First-principles data

Compound	Space group	experiment	Method	Remark	Energy of formation [eV per atom]
Mg2HgZn3O6	P3m1, trigonal	-	HSE06	-	-1.68
Pt3S8	R-3, rhombohedral	-	r2SCAN+D3(BJ)-ATM	-	-0.28
K2HfF4Cl2	C2/m, monoclinic	-	HSE06	doubtful: it includes the strain energy of another functional's geometry	-3.08
Y2Sc2InN5	Immm, orthorhombic	-	HSE06	-	-1.46
Ta2WCu	Fm-3m	-	SevenNet-0 (machine-learned potential)	-	0.08
Al5N2As3	R3m, rhombohedral	-	PET-MAD-S 1.6 (machine-learned potential)	-	-0.56
HfNbC2	R3m, rhombohedral	-	PBEsol+SOC	doubtful: it includes the strain energy of another functional's geometry	-0.58
Mg2Rh2P	P4/mbm, tetragonal	-	PBEsol	-	-0.62
Pd6Ge2S	P-62m, hexagonal	-	HSE06	doubtful: it includes the strain energy of another functional's geometry	-0.54
AgAuN4Te2	P-1, triclinic	-	HSE06+D3(BJ)	-	0.13
KNa2SbO4	I-42m, tetragonal	-	r2SCAN+D3(BJ)	-	-1.79
PtLiZn	I4mm, tetragonal	-	HSE06	-	-0.56
Pb2MgS2Se	I4/mmm	-	PET-MAD-S 1.6 (machine-learned potential)	-	-0.94
La3In2Ga	P-3m1, trigonal	-	PBEsol	-	-0.52
CdHg2Zn3Se6	Pmm2, orthorhombic	-	r2SCAN	-	-0.62
Sn3PtS4Se4	P3m1, trigonal	-	LDA	doubtful: it includes the strain energy of another functional's geometry	-0.47
CsK2OI	P4/mmm, tetragonal	-	LDA	-	-1.63
Pt3Pd3Ge2Si	P-6	-	r2SCAN+SOC	doubtful: it includes the strain energy of another functional's geometry	-0.55
WAgGa	P4/nmm, tetragonal	-	vdW-DF2	doubtful: it includes the strain energy of another functional's geometry	0.31
Ca3MgO	Pm-3m, cubic	-	WC	doubtful: it includes the strain energy of another functional's geometry	-1.19
RbKPdH2	I4mm, tetragonal	-	HSE06	doubtful: it includes the strain energy of another functional's geometry	-0.32
LaLuSi2O7	C2, monoclinic	-	PBEsol	-	-3.25
ZrTaPt	P4/nmm, tetragonal	-	MS2	doubtful: it includes the strain energy of another functional's geometry	-0.48
Mg2LaYNi4Ga4	C2/m, monoclinic	-	PET-OMat-S (machine-learned potential)	-	-0.48
CaAs2	P21/m	-	rSCAN	doubtful: it includes the strain energy of another functional's geometry	-0.85
Hg4Be3Se2Te5	R3m, rhombohedral	-	PBEsol	-	-0.18
Rb2Cd2H4ClF	I4/mmm	-	LDA	-	-0.80
BaCa2La	P4/mmm, tetragonal	-	MS1	-	0.08
SrAlPdGe2	I-4m2, tetragonal	-	BLYP	-	-0.56
AuCu	Pmma, orthorhombic	AuCu (P4/mmm): formation enthalpy -17.99 kJ/mol (320 K, liquid tin solution calorimetry)	PBEsol	-	-0.05
IrAsSe	P2_13, cubic	-	SCAN	doubtful: it includes the strain energy of another functional's geometry	-0.60
C15b HfNi5	-	-	RPA@PBEsol	doubtful: it includes the strain energy of another functional's geometry	-0.30